As measured, unstrained AlAs (zincblende, F-43m) has a smallest direct gap of 2.95 eV (300 K).
Q: What does GW (G₀W₀@HSE06) give for zincblende AlAs (+1.5% biaxial strain in the (110) plane)?
A: The theoretical smallest valence-to-conduction band gap at the same k-point is 3.030 eV.

Task: estimate the DFT-PBEsol result for K2Ba2BiSb (P-4m2) (-0.75% biaxial strain in the (100) plane).
Answer: theoretical smallest valence-to-conduction band gap at the same k-point 0.917 eV

Q: What does DSH give for potassium barium rhenium oxide (KBa$_{2}$ReO$_{6}$) (Fm$\bar{3}$m)?
A: The theoretical smallest valence-to-conduction band gap at the same k-point is 4.218 eV.

Q: What does OFR2 give for rubidium calcium cadmium oxide (Rb$_{2}$CaCd$_{2}$O$_{4}$) (C2/m)?
A: The theoretical smallest valence-to-conduction band gap at the same k-point is 1.325 eV.

Task: estimate the DFT-HSE06 result for lead silicide (Pb$_{3}$Si$_{5}$) (I$\bar{4}$2m) (on the lattice of Sn3Si5).
Answer: theoretical smallest valence-to-conduction band gap at the same k-point 0.704 eV

Q: What does PBE0+SOC give for Ca2ThS4 (Cmmm) (-1.5% uniaxial strain along [001])?
A: The theoretical smallest valence-to-conduction band gap at the same k-point is 4.148 eV.

Task: estimate the DFT-HSE06 result for ordered Ga$_{0.4}$Al$_{0.6}$Sb (I$\bar{4}$m2).
Answer: theoretical smallest valence-to-conduction band gap at the same k-point 1.487 eV

Task: estimate the DFT-PBEsol result for TlCu3S2 (P-3m1).
Answer: theoretical smallest valence-to-conduction band gap at the same k-point 0.641 eV

Task: estimate the HSE06+D3 result for hafnium tin selenide (Hf$_{2}$SnSe$_{6}$) (P$\bar{3}$m1) (+1.5% biaxial strain in the (0001) plane, other dimensions held).
Answer: theoretical smallest valence-to-conduction band gap at the same k-point 1.888 eV, E$_{strain}$ 4.841 meV/atom and average in-plane stress (σ$_{xx}$ + σ$_{yy}$)/2 (tensile > 0) 1.997 GPa

Task: estimate the r2SCAN+D3(BJ) result for BTe (P$\bar{3}$m1).
Answer: theoretical smallest valence-to-conduction band gap at the same k-point 2.809 eV

Task: estimate the rMS-RPBEl result for KICl$_{2}$ (R$\bar{3}$m) (on the lattice of RbICl2).
Answer: theoretical smallest valence-to-conduction band gap at the same k-point 2.947 eV

Q: What does LAK give for scheelite-type ZrSiO$_{4}$ (at 5 GPa)?
A: The theoretical smallest valence-to-conduction band gap at the same k-point is 4.878 eV.

Q: What does DD-RSH-CAM give for NaAgSe (Cmme)?
A: The theoretical smallest valence-to-conduction band gap at the same k-point is 3.966 eV.

Q: What does B1WC give for ordered Sn$_{0.1}$Si$_{0.9}$ (I$\bar{4}$) (on the lattice of GeSi9)?
A: The theoretical smallest valence-to-conduction band gap at the same k-point is 1.873 eV.

Measurements on unstrained InS (β, orthorhombic) find a smallest direct gap of 2.58 eV.
Task: estimate the DFT (LDA) result for indium sulfide (InS) (R$\bar{3}$m) (-1% biaxial strain in the (0001) plane).
Answer: theoretical smallest valence-to-conduction band gap at the same k-point 0.831 eV

Task: estimate the DFT-HSE06 result for Au$_{2}$CdSnS$_{3}$Se (Cm).
Answer: theoretical smallest valence-to-conduction band gap at the same k-point 1.345 eV

Task: estimate the DFT-HSE06 result for NaAlTe2 (I-42d).
Answer: theoretical smallest valence-to-conduction band gap at the same k-point 3.135 eV

Task: estimate the GW (G₀W₀@r2SCAN) result for double perovskite Ba$_{2}$YSbO$_{6}$ (Fm$\bar{3}$m).
Answer: theoretical smallest valence-to-conduction band gap at the same k-point 6.186 eV

Q: What does DFT-PBEsol give for Al$_{2}$ZnGeN$_{4}$ (I$\bar{4}$)?
A: The theoretical smallest valence-to-conduction band gap at the same k-point is 2.655 eV.

As measured, AlN (F-43m) has a smallest direct gap of 5.93 eV (film, spectroscopic ellipsometry).
Q: What does rMGGAC give for cubic AlN (F$\bar{4}$3m)?
A: The theoretical smallest valence-to-conduction band gap at the same k-point is 5.267 eV.

Task: estimate the DFT-HSE06 result for In$_{2}$Ga$_{3}$P$_{3}$S$_{3}$ (Pmm2).
Answer: theoretical smallest valence-to-conduction band gap at the same k-point 2.158 eV and orientationally averaged effective hole mass (harmonic average) 0.878 m0

Task: estimate the SCAN0 result for Ga$_{3}$AlAsSb$_{3}$ (Pmm2).
Answer: theoretical smallest valence-to-conduction band gap at the same k-point 1.621 eV

Q: What does r2SCAN+rVV10 give for K$_{2}$TeO$_{4}$ (I4/mmm) (on the lattice of Rb2TeO4)?
A: The theoretical smallest valence-to-conduction band gap at the same k-point is 2.327 eV.

Task: estimate the DFT-HSE06 result for Ti$_{4}$Pt$_{4}$GeSi$_{3}$ (I$\bar{4}$2m).
Answer: theoretical smallest valence-to-conduction band gap at the same k-point 1.698 eV